Simulation summary

| compound | space group | case | theory | remark | result | measured |
|---|---|---|---|---|---|---|
| LiMgCuAl | F-43m | - | r2SCAN meta-GGA | - | G-modulus 33.6 GPa; E 85.6 GPa | - |
| Hf3Se2 | P63/mmc | - | r2SCAN meta-GGA | - | magnetic moment per atom 0.00 μ_B/atom | - |
| MoGaSi | #63 | - | r2SCAN meta-GGA | - | ρ 7.46 g/cc; cohesive energy (E_coh) 4.57 eV per atom; density of states at the Fermi energy 0.197 per eV per atom | - |
| zircon-type neodymium chromate(V) | - | - | PBE0 | 4f moments left out | maximum local magnetic moment 0.74 μ_B; saturation magnetic polarisation Js 0.00 T; energy by which FM order is favored over the best competing order -17 meV per magnetic atom | ordered moment 0.66 μB (for Cr, 2 K, powder neutron diffraction) |
| Be2PbSnP4 | #82 | (1 1 6) facet | r2SCAN meta-GGA | may be polar | surface energy γ 0.88 J/m² | - |
| ordered MgTe0.75S0.25 | #31 | (1 1 0) facet | r²SCAN+rVV10 | - | ionization potential (IP) 6.21 eV | - |
| Sm8Pd7TlSb16 | I-4m2 | - | GGA-PBEsol | - | ρ 9.06 g/cc; E_hull (compound itself excluded from the hull) 29 meV atom⁻¹; density of states at the Fermi energy 0.56 per eV per atom | - |
| ThB12 (thorium dodecaboride) | #225 | - | r2SCAN meta-GGA | - | bulk modulus 234 GPa | - |
| Hf6Zr3O | #36 | (1 3 1) facet | r2SCAN meta-GGA | - | surface energy γ 2.14 J/m² | - |
| CaGa2Sb2 | #166 | - | r2SCAN meta-GGA | - | formation enthalpy -0.56 eV per atom | - |
| TiGaSi | #63 | (0 1 0) facet | PET-MAD | - | MLIP molecular adsorption energy of CO (MLIP-relaxed structures) -1.86 eV | - |
| ScRh2Tl | Fm-3m | neutral Rh vacancy, Rh-rich | r2SCAN meta-GGA | - | ΔEf 1.06 eV | - |
| GaTi4N3 | #194 | S at an interstitial site | r2SCAN meta-GGA | - | binding energy (BE) of one additional S atom -2.04 eV; relaxation volume Ω_rel of an interstitial sulfur atom 15.2 Å3; difference in total cell magnetic moment (with minus without one interstitial S atom) 0.00 μ_B | - |
| Sc2OsRh | #225 | (3 3 1) facet | GGA-PBEsol | - | surface energy γ 2.30 J/m² | - |
| tetragonal TiRh | - | - | r²SCAN+rVV10 | - | V/N 14.6 A^3/atom | volume 14.60 Å³/atom (diffraction) |
| Mn2Au5 | #12 | - | r2SCAN meta-GGA | - | ρ 15.41 g/cc; E_hull (compound itself excluded from the hull) 7 meV atom⁻¹; cohesive energy (E_coh) 3.62 eV per atom; density of states at the Fermi energy 0.25 per eV per atom | - |
| Gd3CdO | Pm-3m | - | r2SCAN meta-GGA | - | ρ 8.78 g/cc; E_hull (compound itself excluded from the hull) 31 meV atom⁻¹; cohesive energy (E_coh) 4.57 eV per atom; density of states at the Fermi energy 0.50 per eV per atom | - |
| ZrNb3C4 | #65 | neutral vacancy on the C sublattice | r2SCAN meta-GGA | - | change in net magnetic moment per vacancy 0.00 μ_B | - |
| Sb2Te2S | #166 | - | r²SCAN+D4 | - | V/N 30.2 A^3/atom | - |
| LiInW2O8 (lithium indium double tungstate) | #15 | - | DD-r²SCANH with spin-orbit coupling | - | minimum direct energy gap less the fundamental gap with the dielectric-dependent hybrid DD-r²SCANH 0.12 eV | - |
| Fe3Co4Si | #139 | - | r2SCAN meta-GGA | - | G-modulus 122 GPa; E 306 GPa | - |
| La2Ni4ZnGe3 | P-4m2 | - | r2SCAN meta-GGA | - | root mean square Fermi velocity 4.14 10⁵ m/s; Drude plasma frequency for E ∥ a 4.13 eV; b-axis plasma energy ħω_p 4.13 eV; c-axis plasma frequency 2.97 eV | - |
| BaZn2O3 | #71 | gap: HSE06, wavelength: 589, thickness: 500 | r²SCAN with independent particles and HSE06's gap, where absorption reaches 1 per μm | by direct transitions alone, 0.62 eV above the indirect gap | photon energy at which the absorption coefficient reaches 1 μm⁻¹ 3.80 eV | - |
| SrGa2As2 | #10 | - | DD-r²SCANH with spin-orbit coupling | - | calculated electronic band gap 0.89 eV | - |